Computed values

With RPBE+SOC, we obtain for an ultrathin sheet of WMo$_{2}$S$_{6}$ (biaxially strained in plane by +2.4%) a calculated lowest direct bandgap of 1.083 eV.

With PBE, we obtain for ZnHfF$_{6}$ (space group Fm$\bar{3}$m) ((110) plane strained biaxially by -3.6%) a calculated lowest direct bandgap of 6.689 eV.

With HSE06@PBE, we obtain for KCNSe (space group Pbcm) a calculated lowest direct bandgap of 4.713 eV.

Calculations on Pb$_{2}$MgSe$_{2}$Te (space group P$\bar{3}$m1) (under uniaxial strain of +2.4% in the [0001] direction, other dimensions fixed) with HSE06@PBE yield a calculated lowest direct bandgap of 1.316 eV.

With HSE06@PBE, we obtain for K$_{2}$TaNbO$_{6}$ (space group P4/mmm) a calculated lowest direct bandgap of 3.636 eV.

With GW (G0W0 from PBE), we obtain for 2H-SiC (space group P6$_{3}$mc) (uniaxial strain ε = -0.5% along [0001]) a calculated lowest direct bandgap of 4.871 eV. When unstrained SiC (cubic, F-43m) is measured, the smallest direct gap is 6.0 eV (300 K).

Calculations on pyrochlore Lu$_{2}$Zr$_{2}$O$_{7}$ (space group Fd$\bar{3}$m) with r²SCAN+rVV10 yield a calculated lowest direct bandgap of 2.817 eV.

Calculations on delafossite ScCuO2 (space group R-3m) (+2.4% uniaxial strain along [0001]) with GW (G0W0 from PBE) yield a calculated lowest direct bandgap of 3.582 eV. Measurements on unstrained ScCuO2 (3-layer polytype, R-3m) find an optical gap of 3.88 eV (powder, UV-vis absorption spectra).

With HSE06@PBE, we obtain for BiBr$_{3}$ (space group P6$_{3}$22) ((0001) in-plane biaxial strain of -4.5%, no out-of-plane cell relaxation) a calculated lowest direct bandgap of 2.945 eV.

Calculations on BaO (space group P4/nmm) with GW (G0W0 from PBE) yield a calculated lowest direct bandgap of 4.691 eV. When BaO (NaCl type, Fm-3m) is measured, the smallest direct gap is 3.98 eV (single crystal, 2 K, direct gap at X point).

Calculations on GeSi6C7 (space group R3m) with HSE06+D3(BJ) yield a calculated lowest direct bandgap of 4.103 eV.

With HSE06@PBE, we obtain for Zn$_{2}$Cd$_{3}$Sn$_{3}$O$_{8}$ (space group C2) a calculated lowest direct bandgap of 1.651 eV.